Within HSE06, K6(B3O6)(N3)3 (space group R32) is found to have a computed direct gap Eg^dir of 5.38 eV.

TeO₂ (space group P2₁/c) was studied in HSE06, where its computed direct gap Eg^dir equals 3.25 eV. Experimentally, TeO2 (alpha-TeO2 (paratellurite), P41212) has a smallest direct gap of 3.79 eV (powder, diffuse reflectance spectroscopy).

nantokite (CuCl) was studied in HSE06, where its computed direct gap Eg^dir equals 2.35 eV, its density ρ equals 4.07 g/cm^3 and its decomposition energy (negative if stable) equals -87 meV per atom. Experimentally, it has a band gap of 3.4 eV (4 K) and a density of 4.14 g/cm³ (cubic, 298 K).

Within HSE06, K2PtS2 (space group Immm) is found to have a computed direct gap Eg^dir of 3.05 eV and a computed band gap with SOC of 2.39 eV.

NbTiScO₆ (space group P4₂) was studied in HSE06, where its computed direct gap Eg^dir equals 3.99 eV.

Within HSE06, Ga₂AuAgTe₄ (space group I4̄) is found to have a computed direct gap Eg^dir of 0.68 eV.

NbAlBa₂O₆ (space group P3̄m1) was studied in HSE06, where its computed direct gap Eg^dir equals 4.27 eV.

Within HSE06, β-V₂O₅ is found to have a computed direct gap Eg^dir of 3.22 eV. When V2O5 (Pmmn) is measured, the smallest direct gap is 2.3 eV (powder, diffuse reflectance).